DFT results

[AM05+SOC] indium(III) nitride (InN), biaxially strained by +2.4% in the (0001) plane (remark: doubtful: the gap is so narrow that the bands may be crossed or inverted): calculated smallest direct gap = 0.061 eV [expt.: unstrained InN (wurtzite, P63mc): band gap = 0.7 eV (298 K, approximate)]
[DFT-PBE] Co2RhTa in P4/mmm: formation energy = -0.34 eV/atom
[DFT-r2SCAN] Al3CuNi in P3m1: density of states within about 0.2 eV of the Fermi level = 0.188 states/eV per atom, shear modulus (Hill average) = 93.14 GPa, Young's modulus (Hill average) = 226.3 GPa, elastic constant C11 = 247.9 GPa, elastic constant C12 = 79.53 GPa, elastic constant C13 = 58.75 GPa
[DFT-r2SCAN] fcc lanthanum in Fm-3m, biaxially strained by -2% in the (001) plane: resistivity times mean free path, ρλ (in the basal plane) = 7.904 10⁻¹⁶ Ω m², resistivity times mean free path, ρλ (along c) = 7.439 10⁻¹⁶ Ω m², energy relative to the unstrained cell = 2.774 meV/atom, mean in-plane stress, positive in tension = -0.659 GPa
[TPSS] VTaC in P3m1: calculated band gap = 0.00 eV
[PBE+SOC] bcc rubidium, pressure: 1.5 GPa: calculated band gap = 0.00 eV [expt.: Rb (Im-3m) at ambient pressure: band gap = 0 eV (a metal, no gap)]
[DFT-PBEsol] cubic rubidium sulphide, biaxially strained by +1.2% in the (110) plane: density = 2.955 g/cm³, mean distance to the nearest neighbour = 3.318 Å, shortest distance from Rb to its first shell of neighbours = 3.318 Å, longest distance from Rb to its first shell of neighbours = 3.350 Å, strain normal to the (110) plane = -1.076 % [expt.: unstrained Rb2S (Fm-3m): density = 2.9 g/cm³]
[MACE-MPA-0 (machine-learned potential)] Ru2TiTa in P4/mmm: lowest optical phonon at the zone centre (negative if imaginary) = 99.41 cm⁻¹
[WC] AlSc2N3 in I4/mmm: calculated smallest direct gap = 0.341 eV
[DFT-PBEsol] rock-salt scandium arsenide in Fm-3m, biaxially strained by +1.2% in the (001) plane: volume = 20.2 Å³/atom [expt.: unstrained ScAs (Fm-3m): volume = 20.39 Å³/atom (diffraction)]
[DFT-PBEsol] MoTi2B6 in R-3m: density of states within about 0.4 eV of the Fermi level = 0.280 states/eV per atom, shear modulus (Hill average) = 250.3 GPa, Young's modulus (Hill average) = 582.4 GPa, highest zone-centre vibration of the computed cell = 896.1 cm⁻¹, energy of mixing from MoB2 and TiB2 in the P6/mmm structure = -41.35 meV/atom, Poisson's ratio (Hill average) = 0.163
[DFT-PBEsol] calcium cyanamide (CaCN2) in R-3m, +1.5% axial strain in the [0001] direction: mean transverse strain = -0.585 %
[DFT-PBEsol] defect chalcopyrite CdGa2Se4 in I-4 (remark: without LO-TO splitting): highest zone-center phonon = 253 cm-1 [expt.: highest zone-centre phonon = 257 cm⁻¹ (single crystal, room-temperature Raman)]
[DFT-PBEsol] half-Heusler NiTiSb: elastic constant C44 = 62.92 GPa, Poisson's ratio (Hill average) = 0.302, longitudinal speed of sound in a polycrystal = 5.481 km/s, transverse speed of sound in a polycrystal = 2.920 km/s, elastic Debye temperature = 378.6 K
[AM05] cubic rhenium trioxide in Pm-3m, biaxially strained by -2% in the (111) plane: volume = 12.9 Å³/atom [expt.: unstrained ReO3 (Pm-3m): volume = 13.02 Å³/atom (diffraction)]
[DFT-PBEsol] AlBAs2 in R3m: bulk modulus = 90 GPa